Within GGA-PBEsol, ZrPtCo5Ge6 [Cmm2] is found to have a density of states within about 0.4 eV of the Fermi energy of 0.675 states/eV per atom.

Within PET-OMat-S (machine-learned potential), Sr2TiSnO6 [#225] (-2.4% strain applied along the [110] axis) is found to have a V/N of 12.9 A^3/atom.

Within GGA-PBE, BVSi2 [#160] (at 8 GPa) is found to have a density of states within about 0.2 eV of the Fermi energy of 0.446 states/eV per atom and an average band velocity magnitude at EF of 4.670 10⁵ m/s.

HgNBr [#14] (at 4 GPa) was studied in GGA-PBE, where its V/N equals 25.3 A^3/atom.

cuprite (Cu2O) was studied in DFT-LDA, where its V/N equals 12.2 A^3/atom. When it is measured, the volume is 12.97 Å³/atom (diffraction).

MgInAlO4 [#160] (at 1.5 GPa) was studied in GGA-PBEsol, where its directional harmonic mean hole mass ⟨1/mh*⟩⁻¹ equals 2.507 m_0.

Within r2SCAN+rVV10, CrSBr [Pmmn] (remark: doubtful: it includes the strain energy of another functional's geometry) is found to have a ΔHf of -1.20 eV per atom.

Within HSEsol, Sr3O2Se [P-3m1] is found to have a calculated minimum vertical band gap of 2.732 eV.

TaGeSi [Cm] was studied in MACE-MPA-0 (machine-learned potential), where its V/N equals 15.6 A^3/atom.

SrGa2 [P6/mmm] was studied in TPSS, where its ΔHf equals -0.52 eV per atom.

Within GGA-PBE, sphalerite (ZnS) (-1% strain applied along the [110] axis) is found to have a total (electronic + ionic) dielectric constant of 9.3. In experiments on unstrained ZnS (β, F-43m), the static permittivity is 8.3.

SrAl4 [#139] (+3% equibiaxial strain in (110)) was studied in GGA-PBEsol, where its unit-cell parameter a equals 4.442 angstrom, its cell length c equals 11.53 angstrom, its mass per unit volume equals 2.857 g/cm³, its average nearest-neighbor distance equals 2.821 angstrom, its minimum first-shell distance around Al equals 2.673 angstrom and its d_max from Al to its first coordination shell equals 2.706 angstrom. Experimentally, unstrained SrAl4 (I4/mmm) has a = 4.461, c = 11.209 Å and a density of 2.948 g/cm³ (X-ray density).